## KCo2Zn9 in P6/mmm, no. 191, pressurized to 6 GPa
AM05 results
volume: 13.7 Å³ per atom

## B2 CoAl in Pm-3m
DFT-PBEsol results
volume: 11.2 Å³ per atom

## ordered Cd0.8Hg0.2Se in I-4m2, no. 119, (100)-plane biaxial strain: +1%
DFT-PBEsol results
energy relative to the unstrained cell: 1.176 meV/atom
mean in-plane stress, positive in tension: 0.764 GPa

## HfS2 (hafnium disulfide) in P63mc, no. 186
PBEsol+SOC results
calculated smallest direct gap: 1.711 eV

## Mg3Sb2 (magnesium antimonide) in P-3m1, no. 164, (10-10)-plane biaxial strain: -1%
DFT-PBEsol results
volume: 25.5 Å³ per atom
measured: unstrained Mg3Sb2 (P-3m1): volume = 26.18 Å³/atom (diffraction)

## Ca3Re2CoO9 in Cmcm
PBE+U results
lattice constant a: 5.697 Å
lattice constant b: 9.940 Å
lattice constant c: 13.19 Å

## Sr2HfSnO6 in P4/m, no. 83, pressurized to 12 GPa
DFT-PBEsol results
volume: 12.5 Å³ per atom

## ordered MoS0.25Se0.25Te1.5, two-dimensional crystal, +3% in-plane biaxial strain
DFT-PBE results
calculated band gap: 0.00 eV

## NiZn in R-3m, no. 166
DFT (LDA) results
calculated band gap: 0.00 eV

## PbCdTe2 in R-3m, no. 166
DFT (LDA) results
lowest optical phonon at the zone centre (negative if imaginary): 65.56 cm⁻¹

## bilayer Ruddlesden-Popper Sr3Mo2O7, (001)-plane biaxial strain: -1%
DFT-PBE results
strain normal to the (001) plane: 0.776 %

## trigonal Se in P3221
DFT-r2SCAN results
remark: doubtful: it relaxed to a cell whose proportions differ from the given one's by over 8%
calculated band gap: 1.38 eV
measured: band gap = 1.75 eV (hexagonal, approximate value, optical)

## ordered Sc0.75In0.25N in C2/m, no. 12, ε_biax = +2.25% in the (001) plane, all other strains zero
DFT-PBE results
hole mass (harmonic mean over directions): 0.540 m_e
energy relative to the unstrained cell: 15.58 meV/atom
mean in-plane stress, positive in tension: 9.061 GPa

## BAlPSb in Pmm2, no. 25
PET-OMat-S (machine-learned potential) results
shear modulus (Hill average): 22.46 GPa
Young's modulus (Hill average): 61.58 GPa
Poisson's ratio (Hill average): 0.371
Vickers hardness (empirical estimate): 3.392 GPa
longitudinal speed of sound in a polycrystal: 5.178 km/s
transverse speed of sound in a polycrystal: 2.347 km/s

## AgCoAl in I4mm, no. 107, (001)-plane biaxial strain: +3%
DFT-PBE results
density of states within about 0.2 eV of the Fermi level: 0.489 states/eV per atom

## PdSb2 in C2/c, -2.4% biaxial strain in the (001) plane
DFT-PBE results
energy relative to the unstrained cell: 9.560 meV/atom
mean in-plane stress, positive in tension: -2.404 GPa